Simulation summary

crystal  space group  system  functional  result  measured
EuCO3  R3m  -  HSE  E_g (HSE06) 2.91 eV  -
FeS  R32, no. 155  double counting: following, kelvin: 600  PBEsol+DMFT at 600 K, paramagnetic  paramagnetic bandgap E_g calculated with DMFT 0.0 eV; largest long-lived local moment along one axis in paramagnetic DMFT 3.5 μB; largest instantaneous local magnetic moment along one axis from DMFT 3.61 μB  FeS (phase not stated): band gap = 0.1 eV
CoNbO4  I4_1md, no. 109  -  r²SCAN  volume 10.2 Å^3/atom  CoNbO4 (C2/m): volume = 11.76 Å³/atom (diffraction)
Th2Ni3S2  R-3m, no. 166  -  r²SCAN  magnetization M 0.00 Bohr magnetons per atom  -
NaCuCl2  R-3m, no. 166  -  r2SCAN+rVV10  magnetization M 0.00 Bohr magnetons per atom  -
As2Se2S  R-3m, no. 166  -  derived from diffusion Monte Carlo on cohesion (with LDA's fixed nodes, against r2SCAN+rVV10)  cohesive-energy reduction from diffusion quantum Monte Carlo 0.29 eV atom⁻¹  -
LaIrTe  Pnma, no. 62  non-spin-polarized  r²SCAN  formation energy from the elements -1.07 eV atom⁻¹  -
SrCr(BO3)2  P-1  -  r2SCAN+U  D_calc 3.89 g/cc; energy relative to the most stable decomposition products 83 meV atom⁻¹  -
Fr2Se2  P-62m, no. 189  -  r2SCAN+rVV10  D_calc 5.53 g/cc; energy relative to the most stable decomposition products 24 meV atom⁻¹  -
LaWO3N  Cc, no. 9  -  r2SCAN+rVV10  D_calc 7.51 g/cc; energy relative to the most stable decomposition products 34 meV atom⁻¹; cohesive energy E_c 6.91 eV atom⁻¹  -
AlSiTe3  P-31m, no. 162  -  vdW-DF3-opt2  D_calc 5.04 g/cc; energy relative to the most stable decomposition products -35 meV atom⁻¹  -
TlY(CN2)2  P-3m1, no. 164  -  HSE  calculated minimum direct band gap 3.46 eV  -
Li2Sr2BN3  R-3m  -  GGA-PBE  magnetization M 0.00 Bohr magnetons per atom  -
In2HfBr6  Fm-3m, no. 225  -  r2SCAN+rVV10  D_calc 5.24 g/cc; energy relative to the most stable decomposition products 16 meV atom⁻¹; cohesive energy E_c 3.55 eV atom⁻¹  -
RbGd2AgS4  Cmcm  -  r2SCAN+rVV10  D_calc 5.33 g/cc; energy relative to the most stable decomposition products 13 meV atom⁻¹; cohesive energy E_c 4.95 eV atom⁻¹  -
LiCd2FeTe4  Pm, no. 6  -  r2SCAN+rVV10  magnetization M 0.00 Bohr magnetons per atom  -